Calculations on CdPb3SSe3 in No. 71 (Imm2-ordered, unlike-pair fraction 42%) with HSE yield an optical transition energy (median) of 3.330 eV.
With r2SCAN+D3(BJ), we obtain for C4N5S3 in No. 2 (pressure: 1 GPa) a volume of 13 Å³/atom. When C4N5S3 (P-1) at ambient pressure is measured, the volume is 13.91 Å³/atom (293 K, diffraction).
With OFR2, we obtain for FeCo3Zn4 intermetallic in No. 123 a density of states within about 0.2 eV of the Fermi energy of 0.564 states/eV per atom, a spin polarisation in the vicinity of the Fermi level of -51.16 % and a largest on-site spin moment of 2.475 Bohr magnetons.
Calculations on Cu2HgSiSeTe3 in No. 8 ((100) plane strained biaxially by +3%, remaining dimensions unchanged) with HSE yield a computed E_g^dir of 0.554 eV.
With MACE-MPA-0 (machine-learned potential), we obtain for MoNi4 intermetallic in No. 166 (remark: without LO-TO splitting) a highest optical phonon frequency at Γ of 252 cm-1.
Calculations on layered lithium titanium disulfide in No. 164 with PET-OMat-S (machine-learned potential) yield a volume of 16 Å³/atom. Measurements on it find a volume of 16.03 Å³/atom (diffraction).
With r2SCAN+D3(BJ), we obtain for the indium niobium sulfide InNbS3 in No. 11 a unit-cell edge length a of 7.715 angstrom, a unit-cell edge length b of 3.352 angstrom, a unit cell dimension c of 8.108 angstrom, a mass per unit volume of 5.158 g/cm^3, an average nearest-neighbor distance of 2.621 angstrom and a cell angle beta (conventional cell) of 111.1 degrees.
Calculations on GaAl4B3P8 in No. 8 with GGA-PBEsol yield a computed bandgap energy of 0.6 eV.
Calculations on ZrTiCu intermetallic in No. 65 with PET-OMat-S (machine-learned potential) yield a Hill shear modulus of 44.81 GPa, a polycrystalline Young's modulus (Hill) of 117.9 GPa, a VRH Poisson's ratio of 0.316, a polycrystalline longitudinal elastic wave velocity v_l of 5.090 km/s, a shear sound speed (polycrystalline) of 2.642 km/s and a θ_D^el of 339.3 K.
Calculations on MgZn3S3Te in No. 160 with PET-OMat-S (machine-learned potential) yield a K_0 of 54 GPa.
Calculations on Cs8AgAuBr6 in Immm with GGA-PBEsol yield an electron effective mass m* of 0.58 m0.
Calculations on cadmium silicon phosphide (CdSiP2) in No. 122 with DFT-LDA yield an electron effective mass m* of 0.34 m0.
Calculations on the lanthanum iron silicide LaFeSi in No. 129 ((100) plane strained biaxially by +3%, remaining dimensions unchanged) with r2SCAN+SOC yield a density of states within about 0.2 eV of the Fermi energy of 0.935 states/eV per atom, a strain-induced change in total energy of 14.59 meV/atom and a mean in-plane stress (negative in compression) of 3.560 GPa.
Calculations on the cesium nickel hydride Cs2NiH4 in No. 139 with SevenNet-0 (machine-learned potential) yield a ΔH_f of -0.1 eV atom⁻¹.
With DFT-LDA, we obtain for D019 Fe3Ge in P63/mmc (spins 90° spiral) a density of states within about 0.4 eV of the Fermi energy of 1.202 states/eV per atom, a largest on-site spin moment of 1.758 Bohr magnetons and an energy relative to the FM-initialized state of 46.69 meV per Fe atom. Measurements on Fe3Ge (hexagonal kagome, Mn3Sn type, P63/mmc) find an ordered moment of 2 μB (for Fe).
Calculations on Pt2S3Te in No. 156 with vdW-DF3-opt2 yield a ΔH_f of -0.4 eV atom⁻¹.